Computed values

MACE-MPA-0 (machine-learned potential) predicts that In3Ga2P4As (R3m) (at 8 GPa) has a V/N of 22.6 Å³ per atom.

Experiment gives Be (P63/mmc) a volume of 8.11 Å³/atom (diffraction). r²SCAN+rVV10 gives beryllium (P6_3/mmc) a V/N of 7.9 Å³ per atom.

MACE-MPA-0 (machine-learned potential) predicts that La2ZrN2S2 (P-6m2) has a V/N of 20.7 Å³ per atom.

PET-OMat-S (machine-learned potential) predicts that LiOs2AgO6 (R32) has a V/N of 11.0 Å³ per atom.

SCAN predicts that NbWMo (P3m1) (-1% biaxial strain in the (0001) plane) has a V/N of 16.1 Å³ per atom.

PET-OMAD-S (machine-learned potential) predicts that Li2TaSbO6 (P4/m) (at 12 GPa) has a V/N of 10.5 Å³ per atom.

PET-OMat-S (machine-learned potential) predicts that IrPt2NiSi4 (Pm) (-1.5% biaxial strain in the (001) plane) has a V/N of 14.1 Å³ per atom.

PET-OMAD-S+D3(BJ) (machine-learned potential) gives Ga2HfZrP4F2 (Imm2) (at 8 GPa) a V/N of 14.8 Å³ per atom.